Computed values

| Formula | Space group | System | Functional | Remark | Result | measured |
|---|---|---|---|---|---|---|
| Ag2 Al2 La1 | I4/mmm | -1.5% biaxial strain parallel to (110) | LDA | - | computed band gap 0.00 eV | - |
| Ba1 F6 Si1 | R-3m | - | HSE06 | - | lowest optical phonon at the zone centre (negative if imaginary) 35.91 cm⁻¹ | - |
| ordered In0.6Al0.4P0.2As0.8 | R3m | - | GGA-PBEsol | - | mean electron effective mass 0.04 m_e | - |
| Ca3 S8 Sn1 Sr3 | R-3m | +1.5% uniaxial strain parallel to [11-20] | GGA-PBEsol | doubtful | mean electronic relative permittivity 5.085; long-wavelength refractive index (mean over directions) 2.255 | - |
| F6 Lu1 Ni1 | R-3 | - | PET-OMat-S (machine-learned potential) | - | volume 15.0 Å³/atom | - |
| B1 F1 Te1 | P3m1 | - | r2SCAN+D3(BJ) | doubtful: two programs disagree under rev-vdW-DF2 | mean lattice thermal conductivity at 300 K 10.37 W/(m K); lattice thermal conductivity across the c axis at 300 K 14.91 W/(m K); lattice thermal conductivity along the c axis at 300 K 1.285 W/(m K); mean lattice thermal conductivity at 300 K with a single isotope of each element 10.73 W/(m K) | - |
| Ag3In3TeSe5 | Cm | - | LDA | - | density of states within about 0.4 eV of the Fermi level 0.368 states/eV per atom; energy of mixing from AgInSe2 and AgInTe2 in the R-3m structure 7.550 meV/atom | - |
| Ag4 Au3 | Immm | +3.6% uniaxial strain parallel to [010] | HSEsol | - | volume 17.0 Å³/atom | - |
| Br2 Li4 O1 | I4/mmm | +2.25% uniaxial strain parallel to [110] | PBEsol+D3 | - | lowest optical phonon at the zone centre (negative if imaginary) 86.67 cm⁻¹ | - |
| GaAl3P3N | Pmm2 | - | GGA-PBEsol | - | hole mass (harmonic mean over directions) 0.317 m_e; shear modulus (Hill average) 54.13 GPa; Young's modulus (Hill average) 138.0 GPa; Poisson's ratio (Hill average) 0.275; Vickers hardness (empirical estimate) 8.174 GPa | - |
| Ag1 Au2 Zn1 | Pm | - | r²SCAN | without LO-TO splitting | highest zone-center phonon frequency 184 cm-1 | - |
| Al4 As3 Bi2 In1 | Imm2 | - | HSE06 | - | computed band gap 0.76 eV | - |
| Ca6Mg3AgAu2 | Cmmm | - | PET-OMAD-S (machine-learned potential) | - | transverse speed of sound in a polycrystal 2.010 km/s; elastic Debye temperature 224.2 K | - |
| C1 Hf1 Nb1 Sn1 | P-6m2 | - | r²SCAN | - | formation energy -0.67 eV/atom | - |
| Pd1 Sb3 Zr2 | P-4m2 | ε_biax = +3% in the (001) plane, all other strains zero | HSE06 | without LO-TO splitting | highest zone-center phonon frequency 174 cm-1 | - |
| rhombohedral MoS2 | - | [1-100]–[0001] shear strain: +3.6% | LDA | - | computed smallest direct gap 1.834 eV | - |
| Cl1 H2 K3 | P-3m1 | - | GGA-PBEsol | - | volume 25.1 Å³/atom | - |
| Al1 B1 P1 Sb1 | P3m1 | - | TASK | - | hole mass (harmonic mean over directions) 0.248 m_e | - |
| Ca1 Cu2 O4 | Pmna | - | r²SCAN | - | lowest optical phonon at the zone centre (negative if imaginary) 105.1 cm⁻¹; mean lattice thermal conductivity at 300 K 9.183 W/(m K); mean lattice thermal conductivity at 300 K with a single isotope of each element 9.282 W/(m K) | - |
| Al4 Ni1 | R-3m | - | PET-OMat-S (machine-learned potential) | - | volume 14.8 Å³/atom | - |
| ordered Ga0.25Al0.75P0.5Sb0.5 | P-4m2 | - | HSE06 | - | computed band gap 1.44 eV | - |
| beta-MoGe2 | I4/mmm | -0.8% uniaxial strain along [001] | r²SCAN | - | density of states within about 0.2 eV of the Fermi level 0.138 states/eV per atom; energy relative to the unstrained cell 0.990 meV/atom; uniaxial stress, positive in tension -2.872 GPa | - |
| Ag1 As1 La1 | P-6m2 | - | LDA | - | density of states within about 0.2 eV of the Fermi level 0.781 states/eV per atom; mean Fermi velocity 3.234 10⁵ m/s | - |
| Cu1 Ge1 Te1 | Pmn2_1 | using the PdGeTe cell parameters | GGA-PBEsol | - | phonon-limited resistivity at 300 K 30.4 μΩ cm | - |
| Ag2 Pb1 Te4 Zn1 | I-42m | - | PET-MAD-S 1.6 (machine-learned potential) | - | shear modulus (Hill average) 11.65 GPa; Young's modulus (Hill average) 31.99 GPa; elastic constant C11 50.45 GPa; elastic constant C12 35.86 GPa; elastic constant C13 38.19 GPa; elastic constant C33 50.29 GPa | - |
| Au1 Cs5 I4 | I4/mmm | - | r²SCAN | - | formation energy -1.57 eV/atom | - |
| Se2 Zr1 | R-3m | ε_biax = +1.5% in the (0001) plane, all other strains zero | HSE06+D3 | - | mean distance to the nearest neighbour 2.696 Å; shortest distance from Zr to its first shell of neighbours 2.696 Å; longest distance from Zr to its first shell of neighbours 2.696 Å | - |
| Ba2TiSnO6 | Fm-3m | at 1.5 GPa | CAM-B3LYP | - | computed smallest direct gap 7.969 eV | - |
| Hg3 Pb3 S4 Se2 | P3m1 | - | r²SCAN | - | formation energy -0.34 eV/atom | - |
| RbCrS2 | R3m | - | PBEsol0 | - | volume 20.8 Å³/atom | - |
| ZrRhBi | F-43m | +2% biaxial strain in the (001) plane | SCAN | - | energy relative to the unstrained cell 12.91 meV/atom; mean in-plane stress, positive in tension 4.673 GPa | - |
| Cu1 La1 O1 S1 | P4/nmm | P = 5 GPa | SevenNet-0+D3(BJ) (machine-learned potential) | - | volume 15.5 Å³/atom | Cu1 La1 O1 S1 (P4/nmm) at ambient pressure: volume = 17.00 Å³/atom (diffraction) |